Computed values

Experimentally, BaAg2GeSe4 (I222) has a = 7.058, b = 7.263, c = 8.263 Å (on the paper's own axes) and a density of 5.687 g/cm³ (orthorhombic, calculated from X-ray cell). Within DFT-PBEsol, BaAg2GeSe4 in I222 is found to have an a of 6.980 Å, a lattice parameter b of 7.224 Å, a cell parameter along the c axis of 8.205 Å, a mass density of 5.953 g/cm3, a mean NN distance of 2.541 Å and a mean Ag–neighbor distance (5 nearest neighbors) of 2.773 Å.
Pb substituting for Bi in Au4SnBi in R3 (1 in 4) was studied in DFT-PBE, where its a equals 5.654 Å, its cell parameter along the c axis equals 14.07 Å, its average bond length at the dopant site (16 nearest neighbors) equals 3.386 Å and its change in cell volume per atom equals -0.013 %.
HfZr4Se10 in R-3m was studied in DFT-PBEsol, where its a equals 4.949 Å, its cell parameter along the c axis equals 44.93 Å, its mass density equals 6.969 g/cm3, its mean NN distance equals 2.666 Å and its shortest interatomic distance equals 2.642 Å.
Ta on the Hf site (Ta_Hf) in HfTiSi₄ in F222, #22 (1 out of 6) was studied in DFT-PBE, where its a equals 4.928 Å, its lattice parameter b equals 8.453 Å, its cell parameter along the c axis equals 8.743 Å, its average bond length at the dopant site (10 nearest neighbors) equals 2.724 Å and its change in cell volume per atom equals -0.987 %.
Within DFT-r2SCAN, N on the C site (N_C) in Hf₂CSn MAX phase (25% N-doped) is found to have an a of 3.311 Å, a cell parameter along the c axis of 14.39 Å, an average bond length at the dopant site (6 nearest neighbors) of 2.267 Å and a change in cell volume per atom of -1.091 %.
In₅P₃As₂ in Cm, #8 was studied in DFT-PBE, where its a equals 14.18 Å, its lattice parameter b equals 4.279 Å, its cell parameter along the c axis equals 10.48 Å, its mass density equals 4.904 g/cm3, its mean NN distance equals 2.601 Å and its cell angle beta (conventional cell) equals 119.5 °.
Within r2SCAN+D3(BJ), Sn on the Al site (Sn_Al) (site 3 of 4) in Al₄Se₃S in P3m1, #156 (1 out of 16) is found to have an a of 3.699 Å, a cell parameter along the c axis of 16.29 Å, an average bond length at the dopant site (4 nearest neighbors) of 2.633 Å and a change in cell volume per atom of -0.191 %.
Within DFT-PBE, In substituting for Cu in CuZnSe2 in R3m (1 in 7) is found to have an a of 3.999 Å, a cell parameter along the c axis of 19.78 Å, an average bond length at the dopant site (4 nearest neighbors) of 2.632 Å and a change in cell volume per atom of 2.798 %.